TiS2 (P-3m1) was studied in rev-vdW-DF2 (remark: doubtful: it includes the strain energy of another functional's geometry), where its E_f equals -1.47 eV/atom. Experimentally, it has a formation enthalpy of -400.8 kJ/mol (298.15 K).
Within PBE+D3(BJ), 1T-tin diselenide is found to have a crystallographic density Dx of 5.986 g/cc, a mean nearest-neighbour distance of 2.731 angstrom, a unit-cell parameter a of 3.841 angstrom, a cell parameter along the c axis of 6.007 angstrom and an average distance from the Sn site to its 6 nearest neighbors of 2.731 angstrom. Measurements on it find a density of 6.01 g/cm³ (trigonal) and a = 3.83 Å (CdI2-type layered, single crystal, HRTEM).
Within PBEsol, InAlPAs (R3m) is found to have a crystallographic density Dx of 4.271 g/cc, a mean nearest-neighbour distance of 2.472 angstrom, a unit-cell parameter a of 4.074 angstrom, a cell parameter along the c axis of 20.10 angstrom and an average distance from the Al site to its 4 nearest neighbors of 2.447 angstrom.
Within PBE, rhombohedral ordered Ge1.5Si1.5N4 (R3, No. 146) is found to have an effective mass of electrons of 0.34 mₑ.